Computed values

Na₂ZnGe₂S₆ in Cc, r2SCAN-optimized structure by PBE0 → calculated E_g 4.2 eV [observed: band gap = 3.25 eV]
rock-salt ZrC in Fm3̄m by BLYP → longitudinal elastic wave velocity 8.03 km/s, speed of sound (shear) 4.89 km/s, Θ_D 675 K [observed: longitudinal speed of sound = 8.24 km/s (298 K), Debye temperature = 690 K (NaCl type, from elastic constants)]
LaB₆ (lanthanum boride) in Pm3̄m by r2SCAN → elastic constant C33 493 GPa, elastic constant C44 97.9 GPa, elastic constant C66 97.9 GPa [observed: C44 = 90.1 GPa (single crystal, 300 K, sound velocity)]
chalcopyrite-type ZnSnP₂ by r2SCAN → binding energy per atom relative to free atoms 3.15 eV/atom
CdMoTeO₆ in P4̄2₁m, geometry from r2SCAN plus rVV10 nonlocal correlation by CAM-B3LYP → calculated E_g 7.3 eV [observed: band gap = 3.59 eV (tetragonal)]
alpha-Li₂IrO₃ in C2/m by vdW-DF2 (remark: without LO-TO splitting) → maximum zone-center phonon frequency (no LO-TO splitting) 613 1/cm [observed: highest zone-centre phonon = 640 cm⁻¹ (powder, micro-Raman)]
Cu3N in Pm-3m by r²SCAN+D3 → calculated E_g^dir 0.76 eV [observed: Cu3N (Pm-3m): smallest direct gap = 1.79 eV (direct Tauc gap, N-rich film sputtered in pure N2 at 3.5 Pa, surface oxidised, transmission)]
α-TeO2 in P41212, on the r2SCAN structure by PBE0 → calculated E_g 4.9 eV [observed: optical gap = 3.75 eV (α)]
PrAlO₃ (praseodymium aluminum oxide) in R3̄c by HSE06+D3 → E_form -3.5 eV/atom
LiYF4 in I41/a by MS2 → volume 12 Å³/atom [observed: volume = 11.93 Å³/atom (diffraction)]
zircon TbVO₄ by HSEsol → volume 13 Å³/atom [observed: volume = 13.44 Å³/atom (diffraction)]
cubic KZnF₃ by r²SCAN0 → calculated E_g 7.7 eV
bytízite (Cu₃SbSe₃) by revPBE+D3 (remark: it relaxed far from the starting structure) → calculated E_g^dir 0.31 eV
CsB3O5 in P212121, on the r2SCAN structure by an optimally tuned hybrid with spin-orbit coupling → calculated E_g^dir 9.38 eV [observed: optical gap = 7.42 eV (absorption edge)]
Ce₃Ga₃Ge₂O₁₀S₃ in P6̄2c by BLYP → lattice parameter along the a axis 10.366 Å, cell parameter along the c axis 7.555 Å
K₃SbS₄ in Cmc2₁ by SCAN (remark: without LO-TO splitting) → maximum zone-center phonon frequency (no LO-TO splitting) 373 1/cm [observed: highest zone-centre phonon = 390 cm⁻¹ (powder, Raman)]
B19 TiPt in Pmma, on the r2SCAN structure by RPA → binding energy per atom relative to free atoms 6.05 eV/atom
ICl in P2₁/c by r²SCANh → lattice parameter along the a axis 12.592 Å, unit-cell parameter b 4.433 Å, cell parameter along the c axis 11.789 Å, crystallographic angle β 114.79 °
Ta2AlC MAX phase in P63/mmc by r2SCAN → binding energy per atom relative to free atoms 7.34 eV/atom
HgSO₄ in Pmn2₁ by rev-vdW-DF2 → lattice parameter along the a axis 6.628 Å, unit-cell parameter b 4.828 Å, cell parameter along the c axis 4.887 Å [observed: a = 6.581, b = 4.785, c = 4.821 Å (diffraction, on the paper's own axes)]
orthorhombic SiS2 in Ibam by r²SCAN+D3 → volume 24 Å³/atom [observed: volume = 24.96 Å³/atom (diffraction)]
PbBrF in P4/nmm by r²SCAN+D3 → B_0 46 GPa
MnPS₃ in C2/m by RPBE (remark: it relaxed far from the starting structure) → spin moment at the Mn site 4.28 μ_B [observed: ordered moment = 4.43 μB (for Mn, by neutron diffraction)]
Pb₇O₄(BO₃)Br₃ in C2/c by PBE+D3 → E_form -1.3 eV/atom